Simulation summary

PET-MAD-S 1.6+D3(BJ) (machine-learned potential) run on Ga4Al4Sb5As3 [P3m1], -1.5% biaxial strain in the (11-20) plane finished: E(ε) − E(0) = 4.586 meV per atom, mean biaxial stress (tension positive) = -1.880 GPa
DFT-PBEsol run on ordered PbSnSe0.5S1.5 [Cmmm] finished: ΔHf = -0.50 eV atom⁻¹
GW (G0W0@r2SCAN) run on ordered MoSSe0.5Te0.5, freestanding sheet finished: calculated band gap Eg = 2.22 eV
r2SCAN+rVV10 run on Br5 Cl1 Cs2 Hf1 [I4mm] finished: ΔHf = -2.18 eV atom⁻¹
B1WC run on Cs2 Hg2 Te3 [C2/m] finished: calculated band gap Eg = 0.99 eV
TASK run on O2 P1 [Im-3] finished: hole conductivity effective mass (directional harmonic mean) = 2.981 m_0, median photon energy of the optical transitions = 9.563 eV
DFT-PBEsol run on Ba2 Sr1 Te3 [P-3m1], in the SrPb2Te3 lattice finished: hole conductivity effective mass (directional harmonic mean) = 0.308 m_0
PET-OMat-S (machine-learned potential) run on Co2 Fe1 Te4 [C2/m] finished: mean atomic volume = 19.8 Å³/atom
PBEsol+SOC run on MnFe4Pt3Co4 [Pmmm] finished: calculated band gap Eg = 0.00 eV
PET-OMat-S (machine-learned potential) run on N3 Ti1 V1 Zr1 [P3m1], (0001) biaxial strain, ε = +1.6% finished: E(ε) − E(0) = 5.061 meV per atom, mean biaxial stress (tension positive) = 5.146 GPa
optB86b-vdW+SOC run on Np1 Ru2 Si2 [I4/mmm] finished: N(E) within ~0.2 eV of EF = 1.496 states/eV per atom, maximum site-projected spin moment = 2.870 μB, maximum absolute local orbital moment = 3.311 μB; vs measured: ordered moment 1.5 μB (for Np)
rev-vdW-DF2 run on ordered SnS1.5Te0.5 [P3m1], under uniaxial strain of -3% in the [1-100] direction finished: N(E) within ~0.2 eV of EF = 0.297 states/eV per atom, E(ε) − E(0) = 4.083 meV per atom, uniaxial normal stress (compression negative) = -1.800 GPa